First-principles data

Experiment gives unstrained GaP (F-43m) an electron mass of 0.35 m_e (298 K).
Task: estimate the DFT-PBE result for zinc-blende GaP (F-43m) (+0.8% biaxial strain in the (001) plane).
Answer: electron effective mass m* 0.10 m0

When GaPt3 (Pm-3m) is measured, the formation enthalpy is -165 kJ/mol (powder, direct synthesis calorimetry at 1373 K).
Task: estimate the PET-OMat-S (machine-learned potential) result for GaPt3 (No. 140).
Answer: formation energy -0.44 eV atom⁻¹

Task: estimate the DFT-PBEsol result for ZnBeS2 (No. 160).
Answer: lowest zone-center optical phonon frequency (negative if imaginary) 110.3 cm-1, orientation-averaged phonon thermal conductivity at room temperature 27.56 W m-1 K-1, lattice thermal conductivity in the c direction at room temperature 23.45 W m-1 K-1 and average lattice thermal conductivity of the isotopically pure crystal at room temperature 29.83 W m-1 K-1

Task: estimate the AM05+SOC result for B2 MgLa (Pm-3m) (-1% uniaxial strain along [001]).
Answer: density of states within about 0.2 eV of the Fermi energy 0.994 states/eV per atom and average electron speed at the Fermi level 3.670 10⁵ m/s